[HSE06@PBE] ZnSe (zinc selenide), external pressure of 2 GPa: computed minimum direct band gap = 2.533 eV; vs lab value: ZnSe (F-43m) at ambient pressure: band gap = 2.58 eV (298 K, direct)
[GW (G0W0 from PBE)] cubic BN (boron nitride) (F-43m, no. 216), -3% equibiaxial strain in (001): computed minimum direct band gap = 11.07 eV; vs lab value: BN (hexagonal (h-BN), P63/mmc): smallest direct gap = 6.45 eV (film, doped, 300 K, photocurrent excitation spectroscopy)
[revTPSS] rhombohedral ordered In0.5Ga0.5N (R3m, no. 160) (remark: doubtful: the gap is so narrow that the bands may be crossed or inverted): computed minimum direct band gap = 0.083 eV; vs lab value: In0.5Ga0.5N (alloy, wurtzite, P63mc): band gap = 1.75 eV (film, 295 K, optical absorption)
[mBJ] hexagonal CdS (cadmium sulfide) (P63mc, no. 186): computed minimum direct band gap = 2.687 eV; vs lab value: CdS (sphalerite, F-43m): band gap = 2.42 eV (298 K)
[DFT (PBE)] oldhamite (calcium sulfide), external pressure of 1 GPa: computed minimum direct band gap = 3.157 eV; vs lab value: CaS (Fm-3m) at ambient pressure: smallest direct gap = 5.3 eV
[GLLB-SC] cubic lithium sulfide, -1.2% equibiaxial strain in (111): computed minimum direct band gap = 7.064 eV
[PBEsol+D3(BJ)] InAlPAs (Pmm2), -1.5% biaxial strain in the (001) plane, other dimensions held: computed minimum direct band gap = 1.159 eV
[GW (G0W0 from PBE)] layered alpha-lithium aluminate: computed minimum direct band gap = 9.331 eV
[HSE06 hybrid DFT] tetragonal CuKTe (P4/nmm, no. 129): computed minimum direct band gap = 1.815 eV
[GW (G0W0 from PBEsol)] LiC (Immm), at 8 GPa: computed minimum direct band gap = 5.305 eV
[PBEsol0] CuInTe2 (I-42d), at 1.5 GPa: computed minimum direct band gap = 1.232 eV; vs lab value: CuInTe2 (I-42d) at ambient pressure: band gap = 0.95 eV
[DFT (PBEsol)] zinc blende ZnS: computed minimum direct band gap = 2.094 eV; vs lab value: band gap = 3.68 eV (zincblende, 300 K)
[mBJ] antifluorite sodium selenide: computed minimum direct band gap = 4.214 eV
[HSE06@PBE] ZnTe (zinc telluride), external pressure of 1.5 GPa: computed minimum direct band gap = 2.358 eV; vs lab value: ZnTe (F-43m) at ambient pressure: band gap = 2.26 eV (298 K)
[DFT (PBEsol)] cubic SrF2 (strontium fluoride) (Fm-3m, no. 225), at the lattice parameters of BaF2: computed minimum direct band gap = 6.053 eV
[GW (G0W0 from PBEsol)] wurtzite silicon carbide: computed minimum direct band gap = 4.993 eV; vs lab value: SiC (3C, F-43m): smallest direct gap = 6.0 eV (298 K)